DFT results

SrCuO$_6$I(11-20) slab [P312, #149], t$_{film}$ = 5.1 Å
functional: HISS
remark: doubtful: it includes the strain energy of another functional's geometry
surface energy: 1.09 J/m2

LaAgPb [P6$_3$mc, #186]
functional: HSE06 hybrid DFT
remark: doubtful: it includes the strain energy of another functional's geometry
energy of formation: -0.64 eV/atom

Sc5Ga2Si [Fmmm], neutral Ga interstitial, 32-atom cell, from the pure elements
functional: HSE06 hybrid DFT
remark: doubtful: it includes the strain energy of another functional's geometry
defect formation energy: 1.02 eV

V$_2$MoO$_6$(001) slab [P4$_2$/mnm, #136], t$_{film}$ = 4.1 Å
functional: PBEsol+DMFT
calculated band gap: 0.00 eV

TlMnAlF$_6$ [P312, #149], S$_\text{F}$, site fraction 1/18
functional: r2SCAN+rVV10
net spin moment of the cell: 14 μB
largest spin moment on one atom: 4.420 μB

SrCaNiZn(11-20) slab [R3m, #160], t$_{film}$ = 8.3 Å
functional: AM05
surface energy: 0.99 J/m2

Pb$_4$SnS$_5$(010) slab [C2/m, #12], t$_{film}$ = 4.1 Å
functional: r2SCAN meta-GGA
calculated band gap: 1.89 eV
measured: bulk Pb0.8Sn0.2S (alloy, Pnma): band gap 1.22 eV (295 K, diffuse reflectance)

YNi$_4$ZnSn$_2$(11-20) slab [R-3m, #166], t$_{film}$ = 4.2 Å
functional: GAM
density of states within about 0.2 eV of the Fermi level: 0.904 states/eV per atom